Calculated properties

Zn2SSe in P3m1 / GW (G₀W₀@PBE) / calculated energy gap 2.43 eV
cesium rubidium fluoride (CsRbF2) in P4/mmm / HSE06@PBE / calculated energy gap 7.05 eV
SiC7 in P-43m / GFN1-xTB (tight binding) / Voigt–Reuss–Hill shear modulus 282.6 GPa / polycrystalline Young's modulus (Hill) 683.9 GPa / c11 677.3 GPa / c12 251.3 GPa / c44 341.4 GPa / Poisson's ratio from the Hill-averaged bulk and shear moduli 0.210
PtCuAl5 in Cm / DFT (PBEsol) / atomic volume 15.2 Å³/atom
ScGaTe3 in P3m1, on the lattice of ScInTe3 / r²SCAN+SOC (remark: doubtful: the gap is so narrow that the bands may be inverted) / electron effective mass m* 0.45 m_0
WMoRu2Co4 in Amm2, +2% biaxial strain in the (001) plane / PET-OMat-S (machine-learned potential) / atomic volume 12.8 Å³/atom
LiBS2 in P3m1, +1% uniaxial strain along [0001] / r2SCAN meta-GGA / direction-averaged hole mass m_h (harmonic mean) 0.900 m_0
strontium niobium ruthenium oxide (Sr2NbRuO6) in P4/mcc / DFT (PBEsol) / calculated energy gap 0.00 eV
MnCuSeTe in R3m / PET-OMat-S (machine-learned potential) (remark: not the ground state) / Voigt–Reuss–Hill shear modulus 24.93 GPa / polycrystalline Young's modulus (Hill) 66.25 GPa / c11 103.4 GPa / c12 46.88 GPa / c13 46.01 GPa / c33 96.48 GPa
cesium manganese nickel fluoride (Cs4MnNi3F12) in R-3m / PBEsol+U / largest local magnetic moment (spin contribution) 4.688 μB
β-BiI, +0.5% uniaxial deformation along [100] / r²SCAN+D3(BJ) / atomic volume 41.0 Å³/atom; vs measured: unstrained BiI (C2/m): volume 39.78 Å³/atom (diffraction)
bilayer iridate Ir2Sr3O7 in I4/mmm / DFT (PBE) / calculated energy gap 0.00 eV; vs measured: band gap 0.1 eV (single crystal, 10 K, rough extrapolation of the optical conductivity onset)
Cu2ZnSnS3Se in C2 / PBE+D3(BJ) (remark: doubtful: it includes the strain energy of another functional's geometry) / energy measured from that of the P1 ordering with an unlike-pair fraction of 50% 0.806 meV/atom
hafnium zirconium oxide (Hf3ZrO8) in Amm2, under biaxial strain of +1.6% in the (001) plane / DFT (PBE) / atomic volume 11.6 Å³/atom
wurtzite GaSb in P6_3mc / DFT (PBEsol) / lowest ω_opt(Γ) (< 0 if imaginary) 37.89 1/cm
lutetium scandium aluminum oxide (LuScAl2O6) in P4/mmm, at 6 GPa / DFT (PBEsol) / atomic volume 9.4 Å³/atom
hexagonal Co2Ge in P6_3/mmc, at 4.5 GPa / SevenNet-0 (machine-learned potential) / atomic volume 11.3 Å³/atom
Ag-Co-Al compound Ag2CoAl in P4/mmm, at 6 GPa / rev-vdW-DF2 / lowest ω_opt(Γ) (< 0 if imaginary) 89.42 1/cm
NiSi in P4/mmm / RPBE / atomic volume 11.7 Å³/atom; vs measured: NiSi (Pnma): volume 12.15 Å³/atom (diffraction)
thorium bismuth selenide (ThBiSe) in P4/nmm / DFT (PBEsol) / heat of formation -1.13 eV/atom
Cd2Be2Se3Te in Pmm2 / DFT (PBE) / heat of formation -0.55 eV/atom
HfVO4 in P-4m2, on the lattice of HfSnO4 / vdW-DF-cx / magnetization M 0.17 μB/atom
hafnium tungsten zirconium silicide (HfW2ZrSi4) in Pm / PET-OMat-S (machine-learned potential) / bulk modulus B_0 177 GPa
Al2MgCGe in P3m1, -2.4% uniaxial deformation along [0001] / PET-OMat-S (machine-learned potential) / strain energy 2.570 meV/atom / tension-positive uniaxial stress -2.280 GPa
InSb3Se3Te3 in R3m / optB88-vdW (remark: doubtful: the gap is so narrow that the bands may be crossed or inverted) / calculated direct gap E_g,dir 0.483 eV
tetragonal TiPbO3, under biaxial strain of -3.6% in the (110) plane / DFT (PBE) / electron effective mass m* 0.75 m_0
ZrHfAs2P2 in Pm, -2.4% uniaxial deformation along [100] / PET-MAD-S 1.6 (machine-learned potential) / atomic volume 17.6 Å³/atom
Na6Cl5Br in Cmmm / DFT (PBE) (remark: without LO-TO splitting) / highest phonon wavenumber at q = 0 (without LO–TO splitting) 191 1/cm
lanthanum iron aluminum oxide (La2FeAlO6) in P4/mmm / WC / magnetization M 0.40 μB/atom
L11 PtCu in R-3m / DFT (PBEsol) (remark: doubtful) / density of electronic states g(E) within roughly 0.2 eV on either side of the Fermi level 0.424 states/eV per atom
HfSSe in P3m1 / GW (G₀W₀@LDA) / calculated direct gap E_g,dir 2.250 eV
ilmenite-type NbNaO3 / DFT (PBE) (remark: doubtful: it includes the strain energy of another functional's geometry) / energy per atom referenced to the Pm-3m structure -38.43 meV/atom